Simulation summary

| crystal | space group | case | functional | remark | maximum zone-center phonon frequency (no LO-TO splitting) [cm⁻¹] | lab value |
|---|---|---|---|---|---|---|
| tetragonal BaNbAg₂Sb₄ | #99 | - | PET-OMAD-S (machine-learned potential) | without LO-TO splitting | 174 | - |
| monoclinic Zn₂SiGeN₄ | #7 | - | PBEsol | without LO-TO splitting | 861 | - |
| tetragonal SrC₂ | #139 | uniaxially strained by +3% along [001], zero transverse strain | PET-OMat-S (machine-learned potential) | without LO-TO splitting | 1830 | unstrained SrC2 (I4/mmm): highest zone-centre phonon = 1852 cm⁻¹ (Raman) |
| zinc-blende FeN | F-43m | +1.5% biaxial strain in the (001) plane, other dimensions held | r²SCAN | without LO-TO splitting | 631 | - |
| Mg2Si | Fm-3m | - | TPSS | without LO-TO splitting | 275 | highest zone-centre phonon = 267 cm⁻¹ (at 300 K) |
| InSb | - | - | PET-OMat-S (machine-learned potential) | without LO-TO splitting | 161 | highest zone-centre phonon = 179.5 cm⁻¹ (300 K, THz-TDS and far-FTIR reflectivity) |
| CuPt-ordered InGaP₂ | #160 | biaxial ε∥ = +1.5%, (0001) plane | PBEsol | without LO-TO splitting | 347 | unstrained InGaP2 (alloy, F-43m): highest zone-centre phonon = 372 cm⁻¹ (infrared transmission) |
| tetragonal FeMn₂PtNi₄ | #99 | - | MACE-MPA-0 (machine-learned potential) | without LO-TO splitting | 234 | - |
| rhombohedral CdPbSTe | #160 | - | LDA | without LO-TO splitting | 189 | - |
| orthorhombic Mg₃ZnO₄ | #65 | under uniaxial strain of -0.8% in the [010] direction | PBE | without LO-TO splitting | 550 | - |
| trigonal KMgLuH₆ | #156 | - | SevenNet-0 (machine-learned potential) | doubtful: it relaxed to a cell whose proportions differ from the given one's by over 8%; without LO-TO splitting | 1560 | - |
| L21 VFe₂Al | - | biaxial ε∥ = +1%, (110) plane | WC | without LO-TO splitting | 395 | - |
| wurtzite AlAs | #186 | fixed GaAs cell | PBE | without LO-TO splitting | 346 | unstrained AlAs (zinc blende, F-43m): highest zone-centre phonon = 363 cm⁻¹ (Raman) |
| tetragonal HfZrN₂ | #123 | +1.6% (001) biaxial strain, out-of-plane dimension fixed | r²SCAN | without LO-TO splitting | 511 | - |
| tetragonal Cd₂ZnS₂Se | #119 | biaxial ε∥ = +0.5%, (001) plane | PBEsol | without LO-TO splitting | 291 | - |
| RbN2 | I4/mmm | - | PET-OMAD-S (machine-learned potential) | without LO-TO splitting | 1928 | - |
| monoclinic Ga₂BP₃ | #9 | - | LDA | without LO-TO splitting | 690 | - |
| magnesite (MgCO₃) | #167 | - | PBEsol | without LO-TO splitting | 1448 | highest zone-centre phonon = 1446 cm⁻¹ (single crystal, Raman) |
| tetragonal LiInO₂ | - | biaxial ε∥ = -3.6%, (001) plane | PBE+D3 | without LO-TO splitting | 632 | - |
| cubic Li₂CuSb | #216 | biaxial ε∥ = +2%, (001) plane | PET-MAD-S 1.6+D3(BJ) (machine-learned potential) | without LO-TO splitting | 363 | - |
| pyrite-type RuS2 | Pa-3 | - | PET-OMat-S (machine-learned potential) | without LO-TO splitting | 416 | - |
| orthorhombic In₂Ga₂SeTe₃ | #42 | - | LDA | without LO-TO splitting | 250 | - |
| Cd7Al | P4/mmm | - | PET-OMat-S (machine-learned potential) | without LO-TO splitting | 153 | - |
| cubic NiAgCuAl | #216 | - | SevenNet-0 (machine-learned potential) | without LO-TO splitting | 227 | - |